Simulation summary

CrRuO4 in I4_1md / r²SCANh / volume per atom 10.2 Å^3/atom
MgZrTe3 in C2/m / r²SCAN+rVV10 / volume per atom 32.1 Å^3/atom
Ta12O11 in P4/mmm / DFT-r2SCAN / volume per atom 12.8 Å^3/atom
gray arsenic in R-3m / r²SCAN+rVV10 / volume per atom 21.9 Å^3/atom [experiment: volume 21.53 Å³/atom (diffraction)]
AuMoN in P3m1 / DFT-r2SCAN / volume per atom 13.0 Å^3/atom
Ag2Cu3O6 in P-1 / DFT-r2SCAN / volume per atom 12.4 Å^3/atom
Sc2TiN3 in I4/mmm / DFT-r2SCAN / volume per atom 10.7 Å^3/atom
TlGeSe3 in P21/c / DFT-r2SCAN / volume per atom 31.8 Å^3/atom
Bi2NiO5 in P-1 / r²SCAN+U+rVV10 / volume per atom 12.7 Å^3/atom
CoZr2Ta2N6 in Pmmn / DFT-r2SCAN / volume per atom 11.0 Å^3/atom
ZnAlSbSe in Pca21 / r²SCAN+rVV10 / volume per atom 25.6 Å^3/atom
ScNbMoO7 in Cm / DFT-r2SCAN / volume per atom 13.6 Å^3/atom
YNiCoO4 in Pnma / r²SCAN+U / volume per atom 10.0 Å^3/atom
Ag2Ge2RuS5 in Amm2 / r²SCAN+rVV10 / volume per atom 19.4 Å^3/atom
CoPd5Se4 in I222 / DFT-r2SCAN / volume per atom 16.8 Å^3/atom
pyrite iron(II) disulfide in Pa-3, ISPIN = 1 / r²SCAN+rVV10 / volume per atom 13.0 Å^3/atom [experiment: FeS2 (Pa-3): volume 13.25 Å³/atom (295 K, diffraction)]